| Crystal | Space group | System | experimental value | Method | Result |
|---|---|---|---|---|---|
| orthorhombic Al$_{2}$O$_{3}$ (aluminum oxide) | Pbca | - | Al2O3 (R-3c): volume = 8.47 Å³/atom (300 K, diffraction) | PET-OMat-S (machine-learned potential) | volume 9 Å³ per atom |
| tetragonal Fe-Co-Ni compound Fe$_{4}$CoNi$_{3}$ | P4/mmm | - | - | BEEF-vdW | net magnetization 1.7 Bohr magnetons per atom |
| rhombohedral Hf-Zr-Zn-Al compound HfZr$_{3}$Zn$_{2}$Al$_{6}$ | R3m | - | - | r²SCAN | ΔH$_{f}$ -0.6 eV per atom |
| CaMgPH | R-3m | - | - | HSE | calculated E$_{g}$ 2.1 eV |
| tetragonal In$_{3}$P$_{2}$As | P$\bar{4}$m2 | P$\bar{4}$m2 configuration, 44% heteroatomic pairs | - | GFN1-xTB (tight binding) | bulk modulus K 63 GPa |
| monoclinic Mo$_{2}$WIr$_{3}$AlGe$_{2}$ | Pm | - | - | r²SCAN | crystallographic density D$_{x}$ 13.89 g/cc; mean nearest-neighbour distance 2.484 angstrom; unit cell dimension a 6.349 angstrom; b 3.850 angstrom; c 6.352 angstrom; lattice angle β of the conventional cell 120.0 deg |
| trigonal Ga$_{2}$B$_{2}$As$_{3}$Sb | P3m1 | +2% biaxial strain in (10$\bar{1}$0), no Poisson relaxation | - | TM | calculated E$_{g}$ 0.0 eV |
| orthorhombic Zr$_{2}$N$_{2}$Te | Immm | - | - | r²SCAN | crystallographic density D$_{x}$ 5.705 g/cc; mean nearest-neighbour distance 2.322 angstrom; unit cell dimension a 3.744 angstrom; b 4.123 angstrom; c 12.75 angstrom; minimum Zr–neighbor distance d$_{min}$ 2.154 angstrom |